Simulation summary

DFT-PBEsol run on TiZnNa₂Te₄ [I-4] finished: calculated minimum vertical band gap = 1.181 eV
DFT-r2SCAN run on VHfF₆ [Fm-3m] finished: incompressibility = 87 GPa
BEEF-vdW run on Co₂Mn₂Hf₃ [C2/m] (remark: doubtful: it includes the strain energy of another functional's geometry) finished: ΔHf = 0.04 eV per atom
DFT-HSE06 run on MgIrRuMnC [Pmmm] (remark: not the ground state) finished: magnetic moment = 0.83 μB/atom
vdW-DF3-opt2 run on Ni₃CoTaZr [Cm], Cm ordered phase, 42% dissimilar pairs (remark: doubtful: it includes the strain energy of another functional's geometry) finished: energy relative to the R3m ordering = -1.834 meV/atom
DFT-r2SCAN run on InKC₂O₆ [R-3] (remark: doubtful) finished: electron effective mass m* = 0.91 m_0
r2SCAN+D3(BJ) run on Be₂Br₃I [Cm] finished: direction-averaged hole mass mh (harmonic mean) = 2.660 m_0
DFT-PBEsol run on ZnCd₃Te₂Se₂ [Pm], P1 ordered phase, 58% dissimilar pairs finished: direction-averaged hole mass mh (harmonic mean) = 0.140 m_0, energy relative to the C2 ordering = 6.238 meV/atom
DFT-r2SCAN run on Ni₄Zr₃Si₃Ge [Imm2], biaxially strained by -1% in the (001) plane finished: cell length a = 3.825 angstrom, lattice parameter b = 12.63 angstrom, c-axis length = 6.443 angstrom, crystallographic density Dx = 7.096 g/cc, ⟨dNN⟩ = 2.441 angstrom, min. Ge–1NN distance = 2.391 angstrom
DFT-HSE06 run on In₂AuPd₂Co [P-4m2] finished: magnetic moment = 0.34 μB/atom
DFT-PBEsol run on NbCuO₃ [P2₁/c], biaxially strained by +2% in the (001) plane finished: calculated bandgap energy = 0.90 eV [expt.: unstrained NbCuO3 (monoclinic, C2/m): band gap 2.0 eV]
DFT-r2SCAN run on perovskite FeSrO₃, biaxially strained by +1% in the (111) plane finished: N(E) within ~0.2 eV of EF = 0.157 states/eV per atom, spin polarization near EF = 24.18 %, max. atomic spin moment ms = 3.392 μB, strain energy = 2.208 meV/atom, half-trace of the in-plane stress tensor (compression negative) = 3.434 GPa [expt.: unstrained FeSrO3 (cubic perovskite, Pm-3m): ordered moment 2.96 μB (single crystal, for Fe, 2 K, single-crystal neutron diffraction)]
MACE-MPA-0 (machine-learned potential) run on Ni₇ZnAg₂Ca₂ [Pm] (remark: without LO-TO splitting) finished: maximum zone-center phonon frequency (no LO-TO splitting) = 250 cm⁻¹
r2SCAN+D4 run on C₂P₄O₄Se₃ [C2/c] finished: lowest ω_opt(Γ) (< 0 if imaginary) = -38.62 cm⁻¹
DFT-PBEsol run on TaK₃Se₄ [I-42m] finished: lowest ω_opt(Γ) (< 0 if imaginary) = 15.94 cm⁻¹
rev-vdW-DF2+SOC run on ReSnS₂Se₂ [P-3m1] finished: magnetic moment = 0.10 μB/atom
DFT-r2SCAN run on SnBi₅S₅ [C2/m] finished: ΔHf = -0.13 eV per atom
DFT-r2SCAN run on Au₃V₂ [I4/mmm], with the lattice vectors of Nb₂Au₃ finished: N(E) within ~0.2 eV of EF = 1.023 states/eV per atom
DFT-HSE06 run on inverse perovskite SnCa₃O, uniaxially strained by -1.5% along [111] finished: cell length a = 4.815 angstrom, crystallographic density Dx = 3.792 g/cc, ⟨dNN⟩ = 2.603 angstrom, min. Sn–1NN distance = 3.385 angstrom, d_max from Sn to its first coordination shell = 3.424 angstrom, avg. transverse strain εT = 0.217 % [expt.: unstrained SnCa3O (Pm-3m): a = 4.827 Å (single crystal, 295 K, single-crystal X-ray diffraction)]
DFT-PBEsol run on SnGeSe₂ [R-3m] finished: mean atomic volume = 23.8 Å3/atom
TM run on AlFe₂Hf [P4/mmm], P4/mmm ordered phase, 33% dissimilar pairs (remark: doubtful) finished: spin polarization near EF = -23.00 %
r2SCAN+D3(BJ) run on ZnCaAsI [R-3m], strained +1.8% in shear between [1-100] and [0001] finished: calculated minimum vertical band gap = 1.056 eV
DFT-HSE06 run on WV₂Ti [Immm] finished: ΔHf = 0.04 eV per atom
rMS-RPBEl run on BeSe₂ [C2/m], pressure: 2 GPa (remark: doubtful) finished: calculated bandgap energy = 0.00 eV